Calculated properties

| formula | space group | method | result | lab value |
|---|---|---|---|---|
| K₃CrMn₂P₃ | Cmme, #67 | DFT-r2SCAN | calculated density 3.01 g/cm³; cohesive energy (E_coh) 3.12 eV atom⁻¹; DOS at the Fermi level 0.169 per eV per atom | - |
| Ni6Mn3Se4S4 | R3m | DFT-PBE | atomic volume 15.8 Å3/atom | - |
| Ca₂TiGeO₆ | R3, #146 | DFT-HSE06 | ΔHf -2.75 eV atom⁻¹ | - |
| HfTa2B6 | P6/mmm | DFT-r2SCAN | atomic volume 9.3 Å3/atom | - |
| Na₃MoO₄ | Pmn2₁, #31 | r2SCAN+U | calculated minimum vertical gap between the valence and conduction bands 1.53 eV | - |
| InGaSiS₄ | I-4, #82 | DFT-HSE06 | calculated band gap Eg 2.77 eV | - |
| HfSnF₆ | C2/m, #12 | r2SCAN+rVV10 | atomic volume 15.0 Å3/atom | - |
| CsAuF₃ | I4/mmm, #139 | r2SCAN+rVV10 | magnetization M 0.00 Bohr magnetons per atom | - |
| Pt₃Cu₃Al₂ | Pn-3m, #224 | DFT-PBE | magnetization M 0.00 Bohr magnetons per atom | - |
| rock-salt LaN | Fm-3m, #225 | DFT-r2SCAN | atomic volume 18.7 Å3/atom | volume = 18.30 Å³/atom (diffraction) |
| C₅H₁₀O₃Se₂ | P1, #1 | r2SCAN+D4 | atomic volume 10.4 Å3/atom | - |
| SrCa₂Cl₆ | C2/c, #15 | DFT-r2SCAN | ΔHf -2.74 eV atom⁻¹ | - |